Simulation summary

When the magnesium cadmium beryllium selenide MgCd2BeSe4 in #6 (in the unit cell of MgCd2BeS4) is calculated with DFT (PBEsol) (remark: without LO-TO splitting), the ω_max(Γ) is 562 1/cm.
We ran r2SCAN meta-GGA on Ca2CuO3 in Immm and found that its unit cell dimension a is 3.248 angstrom, its b is 3.785 angstrom, its c-axis lattice parameter is 12.10 angstrom, its theoretical density is 4.281 g/cm3 and its mean nearest-neighbor separation is 2.046 angstrom. As measured, it has a = 3.259, b = 3.779, c = 12.239 Å (diffraction, on the paper's own axes) and a density of 4.21 g/cm³ (single crystal, X-ray density).
We ran DFT-LDA on Mg3BN3 in #123 (-2.4% [001] uniaxial strain) and found that its elastic strain energy is 5.161 meV atom⁻¹ and its uniaxial stress (tension positive) is -6.611 GPa.
We ran r2SCAN meta-GGA on Sr2BaBN3 in #123 and found that its cell volume per atom is 19.1 Å3/atom.
We ran RS-DDH on BiSbTe2Br2 in #6 (in the unit cell of BiSbTe2I2) and found that its theoretical smallest direct gap is 1.760 eV.
We ran r2SCAN meta-GGA on the tin oxide Sn3O4 in #55 and found that its theoretical density is 6.026 g/cm3, its mean nearest-neighbor separation is 2.101 angstrom, its b is 9.301 angstrom, its c-axis lattice parameter is 3.235 angstrom and its average Sn-site bond length (6 nearest neighbors) is 2.435 angstrom.
When Cd3SnSeTe3 in #160 is calculated with DFT (PBEsol), the cell volume per atom is 34.6 Å3/atom.
We ran DFT (PBEsol) on the copper lanthanum oxide CuLaO2 in #166 and found that its CBM effective mass is 0.39 m_0.
We ran MACE-MPA-0 (machine-learned potential) on the tantalum niobium telluride TaNbTe2 in #189 (remark: doubtful: it relaxed to a cell whose proportions differ from the given one's by over 8%) and found that its ΘD (elastic) is 285.2 K.
When SrLaAuGa in F-43m (on the lattice of CaLaAuGa) is calculated with PET-OMat-S (machine-learned potential), the wavenumber of the lowest-lying optical phonon at the Brillouin zone centre (negative if imaginary) is 68.40 1/cm.
We ran PET-OMat-S (machine-learned potential) on the In-Sc compound InSc in #123 and found that its ΔEf is -0.44 eV per atom.
We ran r2SCAN+rVV10 on the Ni-Sn-Pb compound Ni3Sn2Pb in #155 and found that its cell volume per atom is 17.3 Å3/atom.
We ran r2SCAN meta-GGA on the Mg-La compound MgLa2 in #63 and found that its cell volume per atom is 34.0 Å3/atom.
When Cu3AsS4 in I-42m is calculated with r2SCAN+SOC (remark: doubtful: it includes the strain energy of another functional's geometry), the ΔEf is -0.31 eV per atom. Experimentally, Cu3AsS4 (enargite, Pmn21) has a formation enthalpy of -179 kJ/mol (298.15 K).
We ran r2SCAN meta-GGA on Zr2Nb2CO3 in Cmmm (on the lattice of Zr2Nb2CN3) and found that its mean nearest-neighbor separation is 2.215 angstrom and its average O-site bond length (6 nearest neighbors) is 2.291 angstrom.
We ran r2SCAN meta-GGA on Mg2YPd2 in I4/mmm and found that its average DOS within approximately ±0.2 eV of the Fermi level is 0.481 states/eV per atom.
When the Hf-Zr-Co-Ni compound HfZrCoNi in #38 ((001) plane strained biaxially by -1%) is calculated with DFT (PBEsol), the cell volume per atom is 15.6 Å3/atom.
When Al3As2Sb in P3m1 (+2% biaxial strain in the (0001) plane) is calculated with PET-MAD-S 1.6 (machine-learned potential), the directionally averaged lattice thermal conductivity κL at room temperature is 36.02 W m-1 K-1, the lattice thermal conductivity κ⊥ (normal to c) at room temperature is 41.17 W m-1 K-1, the lattice thermal conductivity in the c direction at room temperature is 25.73 W m-1 K-1 and the orientation-averaged phonon thermal conductivity at room temperature for isotopically pure material is 36.57 W m-1 K-1.
We ran RPA@PBEsol on hexagonal Ni2Si (remark: doubtful: it includes the strain energy of another functional's geometry) and found that its ΔEf is -0.40 eV per atom. When Ni2Si (anti-PbCl2 type, low-temperature form, Pnma) is measured, the formation enthalpy is -132 kJ/mol (298 K).
When LaCu2BiO2S2 in #99 is calculated with HSE06 hybrid DFT, the wavenumber of the lowest-lying optical phonon at the Brillouin zone centre (negative if imaginary) is 47.01 1/cm.
We ran DFT (PBEsol) on Zn2AsBr in I-42d and found that its CBM effective mass is 0.10 m_0.
When LuFCl2 in C2/c is calculated with BLYP+D3, the cell volume per atom is 20.0 Å3/atom.
When ScRu2P2 in I4/mmm is calculated with optB88-vdW, the cell volume per atom is 15.1 Å3/atom.
When SbGaSe2Te in #8 is calculated with HSE06+D3(BJ) (remark: doubtful: it relaxed to a cell whose proportions differ from the given one's by over 8%), the theoretical Eg is 0.03 eV.